Simulation summary

| crystal | space group | case | theory | remark | result | measured |
|---|---|---|---|---|---|---|
| AuLiF4 | C2/m | - | r2SCAN meta-GGA | - | density ρ 5.98 g/cc; formation energy with respect to competing phases 24 meV/atom; cohesive energy 3.31 eV per atom | - |
| KLaC2O6 | P-421m | - | r2SCAN meta-GGA | - | volume 16.3 Å³ per atom | - |
| MgSiAs2 | C222 | - | r2SCAN meta-GGA | - | E_form -0.39 eV per atom | - |
| AlLi3B2C2 | P3m1 | - | r2SCAN meta-GGA | - | E_form -0.34 eV per atom | - |
| BaAg2CdSb2 | P21/m | - | r²SCAN+rVV10 | - | density ρ 7.33 g/cc; formation energy with respect to competing phases 37 meV/atom; cohesive energy 3.07 eV per atom; density of states at the Fermi level 0.22 per eV per atom | - |
| Gd(OH)3 | P21 | - | r²SCAN+rVV10 | - | E_form -2.08 eV per atom | - |
| NiAs-type MoN | P63/mmc | - | DFT (PBE) | - | net magnetization 0.00 μ_B/atom | - |
| BaB8C | P4/mmm | - | DFT (PBE) | - | shear modulus G 122 GPa; modulus of elasticity in tension 290 GPa | - |
| BaYFe2O6 | Pc | - | r2SCAN meta-GGA | - | largest atomic magnetic moment 3.71 μB; μ_0M_s 0.39 T; FM stabilisation energy against the most favourable competing order -85 meV per magnetic atom | - |
| TaZrO3F3 | R3 | - | r2SCAN meta-GGA | - | volume 16.1 Å³ per atom | - |
| CuNa2As | Cmcm | - | DFT (PBEsol) | - | volume 20.5 Å³ per atom | - |
| Al2Ti | P63/mmc | - | r2SCAN meta-GGA | - | net magnetization 0.00 μ_B/atom | - |
| α-EuB3O6 | - | - | r2SCAN meta-GGA | the magnetic order is undecided | largest atomic magnetic moment 5.97 μB; μ_0M_s 0.70 T; FM stabilisation energy against the most favourable competing order 1 meV per magnetic atom | - |
| RbK3Cl4 | Im-3m | - | r²SCAN+rVV10 | - | E_form -2.26 eV per atom | - |
| FeY3La3Sb2 | P-62m | - | r2SCAN meta-GGA | - | net magnetization 0.00 μ_B/atom | - |
| TaBS | R3m | - | r²SCAN+rVV10 | - | net magnetization 0.00 μ_B/atom | - |
| CrCuRb2Cl6 | Fm-3m | - | DFT (PBE) | - | calculated Eg 0.66 eV | - |
| NaCrO2 | I-4 | - | r2SCAN meta-GGA | - | net magnetization 0.75 μ_B/atom | - |
| Pb2OIF | Cmme | - | r²SCAN+rVV10 | - | volume 23.4 Å³ per atom | - |
| HfGeTe | P4/nmm | - | r2SCAN meta-GGA | - | E_form -0.77 eV per atom | - |
| NiSi3P4 | I-42m | - | DFT (PBE) | - | net magnetization 0.00 μ_B/atom | - |
| alpha-GeSe | - | - | rev-vdW-DF2 | - | density ρ 5.27 g/cc; formation energy with respect to competing phases 20 meV/atom | density 5.52 g/cm³ (orthorhombic) |
| CuLiS | F-43m | - | HSEsol | - | volume 13.9 Å³ per atom | - |
| Ba3Co2FeO8 | P21/m | - | r²SCAN+U | - | volume 14.0 Å³ per atom | - |
| Mg2PoTe | I-42d | ion: Mg, by: vacancy, directions: 1 | r²SCAN+rVV10 (on a learned potential's structures, which DFT didn't relax again where its forces were small, with any size correction from that potential's own relaxations) | - | Mg vacancy migration barrier 0.64 eV | - |
| CuNi2Sb2O6(OH)4 | P21/c | - | r2SCAN meta-GGA | - | net magnetization 0.00 μ_B/atom | - |
| Pr2InSb4 | P-4m2 | - | DFT (PBEsol) | - | volume 29.2 Å³ per atom | - |
| BiIn | P6/mmm | - | r2SCAN meta-GGA | - | volume 30.1 Å³ per atom | BiIn (P4/nmm): volume 29.88 Å³/atom (diffraction) |
| PbSO4 | I-42m | - | r2SCAN meta-GGA | - | volume 14.8 Å³ per atom | - |
| CaAs | P-62m | start: HSE06 | GW (G0W0 from HSE06) | - | calculated Eg 0.80 eV | - |
| PdNiNa2F6 | R3 | - | r²SCAN+U | - | E_form -2.32 eV per atom | - |
| AgBiOI2 | P4/nmm | - | r²SCAN+rVV10 | - | volume 26.1 Å³ per atom | - |